DFT results

PBE predicts that RuMnCoSi (space group F-43m, #216) has a calculated band gap of 0.00 eV.
HSE06@PBE gives Cd3ZnF8 (space group Cmmm) a calculated band gap of 5.09 eV.
r2SCAN predicts that TiMo3CN3 (space group P3m1, #156) (biaxially strained by +1.6% in the (0001) plane) has a calculated band gap of 0.00 eV.
r2SCAN+rVV10 predicts that YSc2In2N5 (space group Cm, #8) (biaxially strained by +2% in the (001) plane) has a calculated band gap of 1.61 eV.
PBE gives ordered LuSb0.75P0.25 (space group Pm-3m, #221) a calculated band gap of 0.00 eV.
HSE03 gives BaCaTi2O6 (space group Pmm2) (+1.5% uniaxial strain along [010]) a calculated band gap of 3.09 eV.
r2SCAN gives Ga6N5P (space group P3m1, #156) a calculated band gap of 0.00 eV.
PBE predicts that ordered W0.5Mo0.5O3 (space group P2_1/m, #11) (P21/m ordering, 33% unlike pairs) has a calculated band gap of 1.16 eV.
HSEsol gives a two-dimensional structure of ordered Sn0.5Ge0.5Se2 (biaxially strained in plane by -2.4%) (remark: doubtful: the step to a band edge, which was taken from another method's bands, may not hold here) a calculated band gap of 0.71 eV.
B3LYP+D3(BJ) predicts that ordered Zr0.75Hf0.25O2 (space group P4/mmm, #123) (pressurized to 4.5 GPa) has a calculated band gap of 5.51 eV.
r2SCAN gives TiCl4 (space group P2/c, #13) (biaxially strained by -0.8% in the (001) plane) a calculated band gap of 2.78 eV.
HSE06@PBE gives Mg2SnSiO6 (space group R3) a calculated band gap of 5.32 eV.
As measured, Mg2SiO4 (forsterite, Pnma) at ambient pressure has a band gap of 8.7 eV (300 K, normal-incidence specular reflectance). HSE06@PBE predicts that forsterite (Mg2SiO4) (space group Pnma, #62) (pressurized to 3 GPa) has a calculated band gap of 6.80 eV.
Measurements on SnO2 (rutile, P42/mnm) find a band gap of 3.5 eV. LDA gives SnO2 (space group P3121) a calculated band gap of 1.62 eV.
As measured, Ga1.5Al0.5O3 (alloy, monoclinic beta, C2/m) has a band gap of 5.15 eV (film, XPS energy loss onset). HSE06@PBE gives ordered Ga1.5Al0.5O3 (space group R3, #146) a calculated band gap of 5.08 eV.
Experiment gives Li3VO4 (Pmn21) an optical gap of 3.87 eV (single crystal, UV-visible transmission edge). LDA predicts that Li3VO4 (space group Pnma, #62) has a calculated band gap of 3.82 eV.
r2SCAN+D3(BJ)-ATM gives SbInSe2Te (space group R3m) a calculated band gap of 0.25 eV.
PBE gives ordered AlSb0.75P0.25 (space group P-43m, #215) (biaxially strained by -2% in the (001) plane) a calculated band gap of 0.79 eV.
HSE06 gives dolomite-type Mg0.5Cd0.5CO3 a calculated band gap of 5.80 eV.
In the lab, LaOI (P4/nmm) shows a band gap of 4.82 eV (powder, diffuse reflectance). PBE+D3(BJ)+SOC gives LaOI (space group P4/nmm, #129) a calculated band gap of 2.89 eV.
PBE0 gives ordered In0.5Ga0.5S (space group P-6m2, #187) (with the lattice vectors of InGaSe2) a calculated band gap of 2.07 eV.
In the lab, MgSiN2 (Pna21) shows a band gap of 5.6 eV (X-ray emission and absorption). PBE0@PBE predicts that orthorhombic MgSiN2 (space group Pna2_1, #33) has a calculated band gap of 6.19 eV.
r2SCAN gives CuS (space group P42/mmc) (at 20 GPa) a calculated band gap of 0.00 eV.
r2SCAN predicts that Li4SnCO6 (space group C2) (at 16 GPa) has a calculated band gap of 4.50 eV.
LDA predicts that ordered Ba0.5Sr0.5HfO3 (space group P4/mmm, #123) (biaxially strained by -1.5% in the (110) plane) has a calculated band gap of 3.41 eV.
Experimentally, unstrained AlN (wurtzite, P63mc) has a band gap of 6.2 eV (300 K, direct). PBEsol predicts that wurtzite AlN (biaxially strained by +2% in the (0001) plane) has a calculated band gap of 3.70 eV.
PBEsol+D3(BJ) gives Ge3Si3N8 (space group P-6) (+2.4% biaxial strain in the (0001) plane, other dimensions held) a calculated band gap of 2.60 eV.
rev-vdW-DF2 predicts that ordered PbSi1.5Ge0.5C2 (space group P3m1, #156) has a calculated band gap of 0.00 eV.
HSE06 gives ScGe2SbSe5 (space group P3m1, #156) a calculated band gap of 0.97 eV.
In the lab, unstrained WS2 (3R, R3m) shows an optical gap of 2.07 eV. GW (G₀W₀@PBE) gives rhombohedral WS2 (-2.25% (0001) biaxial strain, out-of-plane dimension fixed) a calculated band gap of 1.29 eV.
SCAN predicts that SnGeSi (space group Pmm2, #25) (+0.75% axial strain in the [001] direction) has a calculated band gap of 0.00 eV.
HSE06@PBE gives ordered Hf0.5Zr0.5Ge0.5Si0.5O4 (space group I-4, #82) (biaxially strained by -1.6% in the (001) plane) a calculated band gap of 6.27 eV.